Computed values

Compound  Space group  Functional  Result  experimental value
C13H12O5  #4  r2SCAN+rVV10  nearest-neighbour bond length d(C–H) 1.08 Å; nearest-neighbour bond length d(C–O) 1.21 Å; C–C nearest-neighbor distance 1.36 Å  -
AgGaI3Br  #1  r2SCAN shifted to the HSE06 gap + SOC  n(589 nm) at 15° from c 2.11; refractive index for 589 nm light polarised at an angle of 46° to the b-axis 2.16; principal refractive index at 589 nm (55° from a) 2.18  -
MnV2O6  #12  r2SCAN+U  nearest-neighbour bond length d(V–O) 1.64 Å; nearest-neighbour bond length d(Mn–O) 2.07 Å  -
PdO2  #64  r2SCAN+rVV10 shifted to the HSE06 gap  refractive index n (λ → ∞) 2.90; electronic dielectric constant 8.44; n(589 nm) 3.19; birefringence Δn at long wavelengths 0.714; Δn(589 nm) 0.827; Abbe number 8.0  -
Ti4O7  #1  HSE06  largest unsigned sphere-projected magnetic moment among titanium sites 0.63 Bohr magnetons  -
Y8Ge3PSe3  #166  r2SCAN+rVV10  3p-projected electron count per P site in the occupied bands 4.0; P 3p-band center vs. E_F (occupied states) -3.04 eV; 4p-projected electron count per Se site in the occupied bands 4.6; Se 4p-band center vs. E_F (occupied states) -4.46 eV  -
CuCdCl4  C2/c  HSE06  computed minimum direct energy gap 3.00 eV  -
Fe4CoSiB2  #140  r2SCAN  net magnetization 1.52 T; P(E_F) -54 %  Fe4CoSiB2 (alloy, tetragonal Cr5B3 type, I4/mcm): saturation moment per atom = 0.905 μB (5 K, SQUID magnetometry)